InCdGaF₆ (P312) / DD-RSH-CAM / theoretical largest spacing between adjacent energy levels near the Fermi level 5.522 eV / theoretical HOMO-LUMO gap 5.522 eV
Cs₂TiP₂ (Ibam), neutral H in an interstitial position (Hᵢ), 30 atoms/cell / vdW-DF2 (remark: doubtful) / theoretical largest spacing between adjacent energy levels near the Fermi level 0.218 eV
Y2NiZnO6 (R-3), Cd substituting for Zn, 1 in 4 / PBEsol / theoretical largest spacing between adjacent energy levels near the Fermi level 0.988 eV / theoretical HOMO-LUMO gap 0.988 eV
RaAlO₆I (P312) / TASK / theoretical largest spacing between adjacent energy levels near the Fermi level 4.108 eV / theoretical HOMO-LUMO gap 4.108 eV
W₃MoS₅Te₃ (P1), P incorporated on the S sublattice (P_S) (site 4 of 5), 1-in-10 replacement / TASK / theoretical largest spacing between adjacent energy levels near the Fermi level 0.863 eV / theoretical HOMO-LUMO gap 0.000 eV
BeP2 (C2/c), Co substituting for P (site 1 of 5), 1 in 48 / LDA / theoretical largest spacing between adjacent energy levels near the Fermi level 0.594 eV / theoretical HOMO-LUMO gap 0.594 eV
CaB₂SnO₆ (R3̄) / r2SCAN0 / theoretical largest spacing between adjacent energy levels near the Fermi level 7.101 eV / theoretical HOMO-LUMO gap 7.101 eV
Mg₄STe₃ (Pmm2) / DD-r2SCANH / theoretical largest spacing between adjacent energy levels near the Fermi level 3.360 eV / theoretical HOMO-LUMO gap 3.360 eV
MgTe (F4̄3m) / GW (G0W0@r2SCAN) / theoretical largest spacing between adjacent energy levels near the Fermi level 3.885 eV / theoretical HOMO-LUMO gap 3.885 eV; vs expt.: band gap 3.6 eV
HgZnC₄N₄Se₄ (P1) / LDA / theoretical largest spacing between adjacent energy levels near the Fermi level 2.572 eV / theoretical HOMO-LUMO gap 2.572 eV
Ca₂BiSbO₆ (R3̄), W incorporated on the Sb sublattice (W_Sb), 1-in-4 replacement / HSE06 / theoretical largest spacing between adjacent energy levels near the Fermi level 1.981 eV / theoretical HOMO-LUMO gap 0.872 eV / total spin moment per cell 1 Bohr magnetons / maximum site-projected spin moment 0.486 Bohr magnetons
Hf2Ti2SnS10, Te substituting for S (next to 1 Sn and 2 Ti) in a sheet, 1 in 30 / HSE06 / theoretical largest spacing between adjacent energy levels near the Fermi level 1.272 eV / theoretical HOMO-LUMO gap 1.272 eV